{"formula": "WMoZr3", "sg": "Cmcm, orthorhombic", "xc": "r2SCAN meta-GGA", "heat of formation [eV per atom]": 0.15}
{"formula": "AlCuBr4", "sg": "C2, monoclinic", "xc": "revM06", "theoretical energy gap [eV]": 6.08, "expt.": "AlCuBr4 (P-42c): optical gap = 4.39 eV (powder, diffuse reflectance onset)"}